First-principles data

Calculations on ordered Mg0.5Zn0.5O (Pmn21) (-2.4% uniaxial strain along [001]) with r2SCAN+rVV10 yield a volume of 11.6 Å³ per atom.
With GGA-PBEsol, we obtain for HgSO4 (Pmn21) a volume of 12.8 Å³ per atom. Measurements on it find a volume of 12.65 Å³/atom (diffraction).
With vdW-DF, we obtain for rock-salt AgCl (Fm-3m) (-3% biaxial strain in the (110) plane) a volume of 23.7 Å³ per atom. Experiment gives unstrained AgCl (Fm-3m) a volume of 21.33 Å³/atom (diffraction).
Calculations on ordered Hg0.5Zn0.5S0.75Se0.25 (P3m1) (+1.2% biaxial strain in the (11-20) plane) with GGA-PBE yield a volume of 24.6 Å³ per atom.
With DFT-LDA, we obtain for cubic titanium dioxide (Fm-3m) (at 7.5 GPa) a volume of 8.6 Å³ per atom. Experimentally, TiO2 (P42/mnm) at ambient pressure has a volume of 10.40 Å³/atom (diffraction).
With GFN1-xTB (tight binding), we obtain for Ti5NbC3N3 (P3m1) (-3% uniaxial strain along [1-100]) a volume of 8.9 Å³ per atom.
With GGA-PBEsol, we obtain for cadmoselite (cadmium selenide) (+2% uniaxial strain along [0001]) a volume of 28.2 Å³ per atom. Measurements on unstrained CdSe (P63mc) find a volume of 28.05 Å³/atom (diffraction).
With SevenNet-0 (machine-learned potential), we obtain for ordered Hf0.5Zr0.5Ta1.5Nb0.5C3 (Cm) (+2.25% uniaxial strain along [001]) a volume of 11.8 Å³ per atom.
With GGA-PBE, we obtain for LaTaO4 (lanthanum tantalate) (P-4m2) a volume of 12.8 Å³ per atom. Experimentally, LaTaO4 (Cmc21) has a volume of 13.63 Å³/atom (diffraction).
With r2SCAN+D4, we obtain for AgMg2GaSe4 (Pmn21) (+1.2% biaxial strain in the (010) plane) a volume of 25.6 Å³ per atom.
Calculations on SnSb2Te4 (I-4m2) (-3% uniaxial strain along [001]) with PET-OMAD-S (machine-learned potential) yield a volume of 31.4 Å³ per atom. Experimentally, unstrained SnSb2Te4 (R-3m) has a volume of 31.94 Å³/atom (diffraction).
Calculations on Ag2CaNI (P4/mmm) with GGA-PBE yield a volume of 20.8 Å³ per atom.
With GGA-PBEsol, we obtain for MoB (molybdenum monoboride) (I41/amd) (+2% uniaxial strain along [110]) a volume of 10.3 Å³ per atom. As measured, unstrained MoB (I41/amd) has a volume of 10.23 Å³/atom (diffraction).
Calculations on ordered W0.5Mo0.5Se2 (P-6m2) with GFN1-xTB (tight binding) yield a volume of 19.3 Å³ per atom.
Calculations on AuCuNiSn (Pmn21) with GGA-PBE yield a volume of 15.6 Å³ per atom.
Calculations on CdHf3O4H6 (Fm-3m) (at 12 GPa) with SevenNet-0 (machine-learned potential) yield a volume of 9.7 Å³ per atom.